{"formula": "chalcopyrite CdSiAs2", "xc": "HSE06 hybrid DFT", "calculated band gap [eV]": 1.4, "experimental value": "band gap = 1.6 eV"}
{"formula": "CuBTe2", "sg": "Pna21", "xc": "HSE06+D3", "calculated band gap [eV]": 1.7}
{"formula": "HfInCuS3", "sg": "Cmcm", "xc": "HSE06 hybrid DFT", "calculated band gap [eV]": 1.3}
{"formula": "OsNbSb", "sg": "P-62m", "xc": "HSE06 hybrid DFT", "calculated band gap [eV]": 0.0}
{"formula": "Mg12TeS11", "sg": "P21/m", "xc": "r2SCAN meta-GGA", "calculated band gap [eV]": 1.4}
{"formula": "GaAlB2O6", "sg": "Cc", "xc": "HSE06 hybrid DFT", "calculated band gap [eV]": 6.2}
{"formula": "ZnFe2Se4O16", "sg": "P-1", "xc": "r2SCAN+U", "calculated band gap [eV]": 2.7}
{"formula": "ZrHf2O6", "sg": "P-31m", "xc": "HSE06 hybrid DFT", "calculated band gap [eV]": 5.1}